Calculated properties

1. SrIrCu [Imma]: r2SCAN volume-specific absorption cross-section σ_abs/V of a small sphere in H₂O (400–700 nm) 18 μm²/μm³, volume-specific absorption cross-section σ_abs/V of a small sphere in H₂O (700–1350 nm) 4.4 μm²/μm³
2. Ba4Cu3SnO9 [Pm-3n, No. 223]: r2SCAN shifted to the HSE06 gap static refractive index n(0) 2.26, high-frequency dielectric constant 5.12, optical constant n at 589 nm 2.48, threshold energy for direct absorption of 1 per micrometer 2.77 eV, calculated absorption onset relative to the band gap 0.45 eV, threshold energy for direct absorption of 10 per micrometer 2.83 eV
3. BiTaO4 [C2/c, No. 15]: r2SCAN atomic volume 15.7 Å³ per atom [experiment: BiTaO4 (Pnna): volume = 13.72 Å³/atom (diffraction)]
4. ScNbSnC [P-6m2, No. 187]: r2SCAN number of electrons in occupied 3d states per Sc atom 1.9, centre of gravity of the occupied Sc 3d states with respect to the Fermi energy -2.65 eV, number of electrons in occupied 4d states per Nb atom 4.1, centre of gravity of the occupied Nb 4d states with respect to the Fermi energy -3.22 eV, number of electrons in occupied 5s states per Sn atom 1.4, centre of gravity of the occupied Sn 5s states with respect to the Fermi energy -7.77 eV
5. TbCoSi3 [I4mm, No. 107]: r2SCAN color coordinate L* 80, CIE a* 1, yellowness (b*) 1, C*_ab 1
6. BaMgO2 [Cmcm, No. 63]: r2SCAN+SOC valence-band spin splitting Δ_v 0.00 meV, valence-band spin-splitting constant 0.00 eV Å, spin-orbit-induced spin splitting in the conduction band 0.00 meV, conduction-band spin-splitting coefficient α 0.00 eV Å
7. MgNi4P3 [P4/mmm, No. 123]: r2SCAN single-crystal elastic constant C11 266 GPa, single-crystal elastic constant C12 84.2 GPa, single-crystal elastic constant C13 123 GPa, single-crystal elastic constant C33 285 GPa, single-crystal elastic constant C44 56.3 GPa, single-crystal elastic constant C66 30.5 GPa
8. Pd6Cu3Ag2 [R-3m]: r2SCAN average volume of palladium atoms by Bader partitioning 15.6 Å^3, average volume of copper atoms by Bader partitioning 11.7 Å^3, average volume of silver atoms by Bader partitioning 15.2 Å^3